First-principles data

Q: What does HSE06+D3 give for C₂₂H₁₂S₄ (P1̄) (at 2 GPa)?
A: The volume per atom is 10.0 Å³/atom.
Experimentally, C22H12S4 (P-1) at ambient pressure has a volume of 10.92 Å³/atom (93 K, diffraction).

Task: estimate the MACE-MPA-0 (machine-learned potential) result for CdGa₂SiO₆ (R3).
Answer: E_form -1.95 eV/atom